In2GeS (space group R-3m) by r2SCAN+SOC => V/N 22.5 A^3/atom
Bi4As2TeSe3 (space group Cm) by HISS => V/N 29.3 A^3/atom
SnSrSSe (space group Pmm2, #25) by DFT-PBEsol => V/N 27.2 A^3/atom
Nb2Ni (space group I4/mcm) by HSE12 => V/N 15.4 A^3/atom
HfPtSi (space group P-62m) by PET-OMAD-S (machine-learned potential) => V/N 15.9 A^3/atom; vs experimental value: HfPtSi (Pnma): volume = 15.91 Å³/atom (diffraction)
Fe<sub>2</sub>Sr<sub>2</sub>OS<sub>2</sub>Cl<sub>2</sub> (space group I4/mmm, #139) by DFT-HSE06 => V/N 19.6 A^3/atom
Sc<sub>2</sub>BAlN<sub>4</sub> (space group P3m1, #156) by DFT-PBEsol => V/N 11.2 A^3/atom
TiCoPtGa (space group I-4m2), at 8 GPa by TM => V/N 13.0 A^3/atom
LiGaSe2 (space group P-4m2) by rSCAN => V/N 23.1 A^3/atom; vs experimental value: LiGaSe2 (Pna21): volume = 22.98 Å³/atom (diffraction)
In<sub>3</sub>ScTe<sub>6</sub> (space group R3, #146) by DFT-r2SCAN => V/N 32.3 A^3/atom
BaCu2 (space group Cmmm) by SevenNet-0 (machine-learned potential) => V/N 25.6 A^3/atom
Sn<sub>4</sub>Cs<sub>4</sub>Br<sub>5</sub>Cl<sub>7</sub> (space group Pm, #6) by AM05 => V/N 35.7 A^3/atom